We ran PBEsol on the cobalt nickel silicide CoNi3Si4 (space group Pmc2_1) (+2.4% (001) biaxial strain) and found that its mean atomic volume is 12.1 Å3/atom.

We ran PET-OMat-S+D3(BJ) (machine-learned potential) on GeO8Si3 (space group C2) (-2% (100) biaxial strain) and found that its mean atomic volume is 13.5 Å3/atom.

We ran PBEsol on the cadmium mercury zinc sulfide CdHgZn2S4 (space group P1) (P1-type order, 54% pairs of dissimilar atoms) and found that its mean atomic volume is 22.0 Å3/atom.

When the potassium scandium tin oxide KScSn2O6 (space group Pmm2) is calculated with r²SCAN, the mean atomic volume is 13.6 Å3/atom.

We ran PBE+D3(BJ) on Al2CO (space group Ima2) and found that its mean atomic volume is 11.4 Å3/atom.

We ran MACE-MPA-0 (machine-learned potential) on Er (space group Fm-3m) (-0.8% [001] uniaxial strain) and found that its mean atomic volume is 30.6 Å3/atom. Experimentally, unstrained Er (P63/mmc) has a volume of 30.64 Å³/atom (diffraction).

We ran MACE-MPA-0 (machine-learned potential) on the gadolinium gallium aluminum oxide GdGa2AlO6 (space group R3) and found that its mean atomic volume is 10.7 Å3/atom.

We ran EAM (force field) on intermetallic CoCu2Al2 (space group R3m) (+1% (0001) biaxial strain) and found that its mean atomic volume is 13.8 Å3/atom.

When intermetallic Cu3Ni (space group Pm-3m) is calculated with SevenNet-0 (machine-learned potential), the mean atomic volume is 11.6 Å3/atom.

When intermetallic Zr2Ni2In (space group P4/mbm) is calculated with PBE, the mean atomic volume is 17.4 Å3/atom.

When BiBrTe (space group P6_3mc) is calculated with r²SCAN+D3(BJ), the mean atomic volume is 35.3 Å3/atom.

We ran PBE on CsCl-type CoFe and found that its mean atomic volume is 11.5 Å3/atom. Experimentally, it has a volume of 11.66 Å³/atom (diffraction).

When the tantalum palladium germanide TaPdGe (space group P4/nmm) is calculated with r²SCAN, the mean atomic volume is 16.9 Å3/atom.

When the lead zinc oxide PbZnO2 (space group R-3m) is calculated with LDA, the mean atomic volume is 14.9 Å3/atom.

When Nb2CSi (space group Pmmn) (at 3 GPa) is calculated with AM05, the mean atomic volume is 13.7 Å3/atom.

We ran PBEsol on the indium gallium zinc oxide InGaZnO4 (space group R3m) and found that its mean atomic volume is 11.7 Å3/atom.

We ran PBE on the cadmium zinc niobium sulfide CdZnNb2S7 (space group C2) and found that its mean atomic volume is 24.6 Å3/atom.

When Si clathrate VIII (+2.4% [001] uniaxial strain) is calculated with LDA, the mean atomic volume is 21.9 Å3/atom. In the lab, unstrained Si (Fd-3m) shows a volume of 20.02 Å³/atom (298 K, diffraction).

When β-CSi is calculated with RPBE, the mean atomic volume is 10.7 Å3/atom. Experiment gives it a volume of 10.35 Å³/atom (diffraction).

When Ge5SiN8 (space group R-3m) (-1.6% biaxial strain in the (0001) plane) is calculated with PET-OMat-S (machine-learned potential), the mean atomic volume is 9.6 Å3/atom.

We ran Stillinger-Weber (force field) on SSeZn2 (space group P3m1) (+2% [11-20] uniaxial strain) and found that its mean atomic volume is 21.5 Å3/atom.

When the iridium platinum nickel silicide Ir2PtNiSi4 (space group Pm) (-1.6% (100) biaxial strain) is calculated with PBE, the mean atomic volume is 14.0 Å3/atom.

When InScGaAlSe6 (space group R3) is calculated with PBEsol, the mean atomic volume is 22.7 Å3/atom.

We ran PBEsol on W2MoGe2Si4 (space group Cm) and found that its mean atomic volume is 13.8 Å3/atom.

We ran PBEsol on ZrTiSi2 (space group Pmc21) (+1% uniaxial strain along [001]) and found that its mean atomic volume is 16.1 Å3/atom.

When the hafnium titanium nitride HfTi3N2 (space group Amm2) (+0.5% [010] uniaxial strain) is calculated with PET-MAD-S 1.6 (machine-learned potential), the mean atomic volume is 13.1 Å3/atom.

When the niobium phosphide NbP (space group I4_1md) is calculated with SevenNet-0 (machine-learned potential), the mean atomic volume is 16.2 Å3/atom.

When the gold vanadium oxide Au4VO4 (space group I-42m) is calculated with PBEsol, the mean atomic volume is 14.9 Å3/atom.

When wurtzite-derived GeMgN2 (-1.5% (001) biaxial strain) is calculated with PET-OMat-S (machine-learned potential), the mean atomic volume is 11.8 Å3/atom.

When ScGaGeSiO7 (space group P1) is calculated with MACE-MPA-0 (machine-learned potential), the mean atomic volume is 11.7 Å3/atom.

When intermetallic Pt3Au (space group Pm-3m) is calculated with AM05, the mean atomic volume is 15.3 Å3/atom.

When GePd2Si (space group P2_1) (-3% [010] uniaxial strain) is calculated with PBE, the mean atomic volume is 15.9 Å3/atom.